A freestanding sheet of Ga6TeSe2S3 was studied in r²SCAN (remark: doubtful), where its conduction band minimum below the vacuum level equals 3.9 eV.

Within GGA-PBEsol, the (11-20) w-AlN surface (film thickness 6.2 Å) is found to have a ⟨dNN⟩ of 1.823 Å, a slab thickness between the outermost nuclei of 4.662 Å and a minimum nearest-neighbour distance of 1.792 Å.

Within GGA-PBEsol, the (1 1 0) ordered Mg0.75Zn0.25O surface (P4/mmm) (film thickness 6.3 Å) is found to have a conduction band minimum below the vacuum level of 2.5 eV.

A neutral P interstitial in Hf3Si3P8 (Imm2) (28-atom cell) was studied in r²SCAN, where its near-Fermi-level density of states (DOS, window half-width ≈ 0.4 eV) equals 0.318 states/eV per atom.

A neutral Mg vacancy (4-fold site) in Mg3H2Cl4 (I4/mmm) (36-atom cell) was studied in GGA-PBE, where its cell spin magnetic moment equals 2 Bohr magnetons and its largest single-site spin moment (m_max) equals 0.105 Bohr magnetons.

Within PBE+U, Sr2SbVO6 (Fm-3m) is found to have a largest single-site spin moment (m_max) of 1.920 Bohr magnetons.

Within GGA-PBE, Va(Cu)^0 (site 2 of 2) in copper aluminum gallium sulfide Cu2AlGaS4 (I-4) (32 atoms per supercell) (remark: doubtful: the moment doesn't fit the electron count, so bands are partly filled on this k-mesh) is found to have a cell spin magnetic moment of 0.668 Bohr magnetons and a largest single-site spin moment (m_max) of 0.067 Bohr magnetons.

The (0 1 0) surface plane of magnesium beryllium oxide MgBe3O4 (Cm) (film thickness 7.1 Å) was studied in HSE06@PBE, where its calculated direct gap Eg,dir equals 5.555 eV.

Cl(O) (4-fold site) in monoclinic ZrO2 (1 of 16 replaced) was studied in GGA-PBEsol, where its cell spin magnetic moment equals 0.999 Bohr magnetons and its largest single-site spin moment (m_max) equals 0.249 Bohr magnetons.

Within GGA-PBEsol, the (11-20) GaAlNP surface (R3m) (film thickness 5.1 Å) is found to have a surface energy σ of 0.8 J m⁻².

cubic antiperovskite Sr3NBi was studied in GGA-PBE, where its atomic volume equals 29 A^3/atom.

The (11-20) surface of CoNiSbI (P3m1) (3.9 Å film) was studied in GGA-PBEsol, where its near-Fermi-level density of states (DOS, window half-width ≈ 0.2 eV) equals 0.950 states/eV per atom.

Within GGA-PBEsol, Cl(Br) in Cu2SeBr (R3m) (1 of 7 replaced) is found to have a near-Fermi-level density of states (DOS, window half-width ≈ 0.4 eV) of 0.513 states/eV per atom.

Within PBE+rVV10L, the tantalum tungsten sulfide TaWS4 (P-6m2) (remark: doubtful) is found to have a near-Fermi-level density of states (DOS, window half-width ≈ 0.4 eV) of 0.331 states/eV per atom.

A freestanding sheet of ordered SnS1.5Se0.5 (Pmc21) (1 ML) was studied in rSCAN (remark: doubtful), where its E_vac − E_VBM equals 6.6 eV.

A (110) film of LiAg2Cd (about 9 Å thick, with Zn for the outermost Cd) was studied in GGA-PBEsol (remark: doubtful), where its near-Fermi-level density of states (DOS, window half-width ≈ 0.2 eV) equals 0.396 states/eV per atom.

Within GGA-PBE, Cu(Zn) (site 1 of 2) in magnesium cadmium zinc oxide MgCdZn2O4 (Pm) (25% Cu substitution) is found to have a calculated electronic gap between occupied and empty levels of 0.000 eV.

The (1 1 0) surface plane of AgCuNiSn intermetallic (F-43m) (film thickness 4.4 Å) was studied in GGA-PBE, where its vacuum work function equals 4.2 eV.

Within r2SCAN+D3(BJ), P(C) in a sheet of C (1 of 32 replaced) is found to have a cell spin magnetic moment of 1 Bohr magnetons and a largest single-site spin moment (m_max) of 0.122 Bohr magnetons.

the (0001) CrSi2-type TaGe2 surface (film thickness 4.5 Å) was studied in SevenNet-l3i5 (machine-learned potential), where its surface energy σ equals 1.3 J m⁻².

Within GGA-PBEsol, Co(Ni) (12-fold site) in Ni2Cu3Al5 intermetallic (Cm) (16.7% Co substitution) is found to have an a-axis length of 11.78 Å, a b lattice parameter of 3.993 Å, a cell parameter along the c axis of 6.657 Å, an average distance from the dopant site to its 12 nearest neighbors of 2.555 Å and a lattice volume change on a per-atom basis of -0.111 %.

the (0001) hcp Cu surface (film thickness 16.5 Å) was studied in WC, where its vacuum work function equals 4.9 eV. When Cu (Fm-3m) is measured, the work function is 4.7 eV (photoelectric).

The (0 1 0) surface plane of Zr2NiZnAl2 intermetallic (C2/m) (film thickness 7.6 Å) was studied in DFT-LDA, where its vacuum work function equals 3.9 eV.

Within r²SCAN, the cadmium tin oxide CdSn5O6 (Pmm2) (remark: doubtful: it includes the strain energy of another functional's geometry) is found to have a formation energy of -1.3 eV atom⁻¹.

The (1 0 0) surface plane of indium antimonide InSb (Imm2) (film thickness 16.8 Å) was studied in GGA-PBEsol, where its ⟨dNN⟩ equals 3.034 Å, its slab thickness between the outermost nuclei equals 14.11 Å and its minimum nearest-neighbour distance equals 3.020 Å.

A freestanding sheet of ordered W0.5Mo0.5S2 was studied in r²SCAN, where its conduction band minimum below the vacuum level equals 4.2 eV.

FeCo4 intermetallic (Immm) was studied in PET-OMat-S (machine-learned potential), where its min. optical phonon freq. at Γ (imag. as negative) equals 106.4 cm⁻¹.

A thin (0001)-oriented layer of aluminum oxide Al2O3 (roughly 9 Å in thickness, outermost Al sites occupied by In) was studied in GGA-PBEsol, where its ⟨dNN⟩ equals 1.837 Å, its thickness t measured between outermost atomic centres equals 7.437 Å and its distance from a substituted site to the nearest host atom in the film equals 1.945 Å.

Within rev-vdW-DF2, Si substituting for Ga (site 1 of 4) in delta-GaSe (P63mc) (12.5% Si) (remark: doubtful) is found to have a cell spin magnetic moment of 0.173 Bohr magnetons and a largest single-site spin moment (m_max) of 0.020 Bohr magnetons.

The (1 0 0) surface plane of vanadium titanium germanide VTiGe2 (Immm) (film thickness 7.1 Å) was studied in GGA-PBE, where its vacuum work function equals 4.1 eV.

the (0 0 1) rock-salt TiN surface (Fm-3m) (film thickness 16.8 Å) was studied in GGA-PBEsol, where its ⟨dNN⟩ equals 2.072 Å, its slab thickness between the outermost nuclei equals 14.84 Å and its minimum nearest-neighbour distance equals 1.982 Å.

Within r²SCAN, tetragonal ZrOS is found to have an atomic volume of 14 A^3/atom. When ZrOS (P213) is measured, the volume is 15.40 Å³/atom (diffraction).